Simulation summary

Li2MgCdBi2 [P-4m2] was studied in r2SCAN+rVV10 with the gap of HSE06, with independent particles, where its k_film(365 nm) equals 2.29 and its thin-film refractive index (n) at λ = 365 nm equals 4.12. tantalum(III) fluoride [Pm-3m] was studied in r2SCAN+rVV10, where its maximum magnetic moment on an individual atom equals 0.89 Bohr magnetons, its μ_0M equals 0.33 T, its absolute value of the spin polarization at E_F equals 100 % and its energetic preference for ferromagnetism over the lowest-lying alternative ordering equals 16 meV per magnetic atom. In the lab, RhGe (Pnma) shows a density of 9.8 g/cm³. Within r2SCAN, RhGe [Cmcm] is found to have a ρ of 8.86 g/cc, an energy relative to competing phases of 327 meV atom⁻¹, a cohesive energy per atom of 4.89 eV atom⁻¹ and a density of states at the Fermi level of 0.43 per eV per atom. Within r2SCAN, fluorite-type BaBr2 [Fm-3m] is found to have a m*_DOS,e of 0.95 mₑ, a density of states effective mass of holes m_dh of 3.76 mₑ, a smallest splitting between the lowest and next conduction bands near the conduction band minimum of 0.30 eV, a m*_e along the lightest axis of 0.65 mₑ, a m*_e along the heaviest axis of 0.65 mₑ and a splitting between the spin-up and spin-down conduction band minima of 0.00 eV. In the lab, SrZnO2 (Pnma) shows a volume of 13.90 Å³/atom (diffraction). strontium zincate [P3m1] was studied in r2SCAN, where its mean atomic volume equals 14.9 Å³/atom. Mg4Ag3 [I4/mmm] was studied in r2SCAN, where its mean atomic volume equals 18.6 Å³/atom. NaPd3Hg5 [P6/mmm] was studied in r2SCAN, where its shear modulus of elasticity equals 9 GPa and its Young modulus equals 27 GPa. ZnPdIn2Te4 [I-42m] was studied in r2SCAN, where its mean atomic volume equals 31.9 Å³/atom. Within HSE06, Ga4SnO8 [C2/m] (temperature: 300) is found to have a κ_L along the highest-κ_L direction (BTE, HSE06, 300 K) of 19.39 W/m·K, a HSE06-BTE average κ_lat at 300 K with no isotope scattering of 13.27 W/m·K, a proportion of heat-carrying phonon scattering due to 4-phonon interactions at 300 K (Peierls-Boltzmann equation, HSE06 hybrid functional) of 5.6 %, a phonon MFP at 50% of cumulative κ_L at 300 K from the HSE06 Boltzmann transport equation of 51.4 nm, a κ_lat (a axis, 300 K, HSE06 BTE) of 8.41 W/m·K and a b-axis lattice thermal conductivity at 300 K (HSE06, phonon BTE) of 19.39 W/m·K. Within r2SCAN, Lu6Cr3Th11O40 [P-42m] is found to have a mean atomic volume of 13.8 Å³/atom. Within Ziman's formula (on r2SCAN's electron-phonon coupling, with PBEsol's spin-orbit correction), Hf3ZrC4 [R-3m] is found to have a phonon-limited temperature coefficient of resistivity α (300 K) of 0.508 % per K. Within r2SCAN, the (105) surface of Hf3BN2 [Immm] is found to have a γ_surf of 1.95 J/m². Within HSE06, MgTi(BO3)2 [R-3] is found to have a theoretical E_g of 4.69 eV. Ta2MoFe [Fm-3m] was studied in r2SCAN, where its ρ equals 13.81 g/cc, its energy relative to competing phases equals 56 meV atom⁻¹, its cohesive energy per atom equals 6.64 eV atom⁻¹ and its density of states at the Fermi level equals 0.38 per eV per atom. Within r2SCAN+rVV10, ordered In0.5Al0.5Sb [I-42d] is found to have a mean atomic volume of 31.7 Å³/atom. Within r2SCAN+D4, ZrO(SeO3) [P2_12_12_1] is found to have a theoretical E_g of 4.22 eV.